Computed values

Within r2SCAN meta-GGA, Pt2NiAl (P4/mmm) is found to have a density of 14.65 g/cm³, a mean distance to the nearest neighbour of 2.639 Å, a lattice constant a of 3.886 Å, a lattice constant c of 3.571 Å and a mean distance from the Ni site to its 12 nearest neighbours of 2.675 Å.

Within DFT (PBEsol), InBi (F-43m) is found to have a volume of 37.9 Å³ per atom. In the lab, InBi (P4/nmm) shows a volume of 29.88 Å³/atom (diffraction).

V2Ir3Si (P4/mmm) was studied in DFT (PBEsol), where its density of states within about 0.2 eV of the Fermi level equals 0.663 states/eV per atom, its shear modulus (Hill average) equals 151.8 GPa, its Young's modulus (Hill average) equals 388.5 GPa, its elastic constant C11 equals 573.5 GPa, its elastic constant C12 equals 114.3 GPa and its elastic constant C13 equals 196.8 GPa.

Within DFT (PBEsol), ordered Sc0.5In0.5N (No. 10) is found to have a static permittivity of 45.5.

Within HSE06 hybrid DFT, Ga4HgP4S (No. 160) is found to have a computed smallest direct gap of 2.061 eV and a hole mass (harmonic mean over directions) of 0.239 m_e.

InHf4B2P (No. 187) was studied in MACE-MPA-0 (machine-learned potential), where its energy of formation equals -0.70 eV per atom.

Within MS2, SnGe4Si (Imm2) is found to have a computed band gap of 0.29 eV.

Within r2SCAN+D3(BJ)-ATM, KF2 (I4/mmm) is found to have a volume of 16.0 Å³ per atom.

Au6Nb2Ta (No. 166) was studied in PET-MAD-S 1.6 (machine-learned potential), where its transverse speed of sound in a polycrystal equals 1.836 km/s and its elastic Debye temperature equals 238.3 K.

In3GaAlAs5 (Cm) was studied in DFT (PBEsol), where its bulk modulus equals 61 GPa.

V2NbC2 (No. 166) was studied in DFT (PBEsol), where its elastic constant C33 equals 434.4 GPa, its elastic constant C44 equals 102.2 GPa, its Drude plasma energy (mean over directions) equals 4.599 eV, its Drude plasma energy (in the basal plane) equals 4.532 eV, its Drude plasma energy (along c) equals 4.731 eV and its resistivity times mean free path, ρλ (mean over directions) equals 10.18 10⁻¹⁶ Ω m².

Sr2As2O2Te2Se (C2/m) was studied in PBEsol+D3(BJ), where its computed band gap equals 0.72 eV.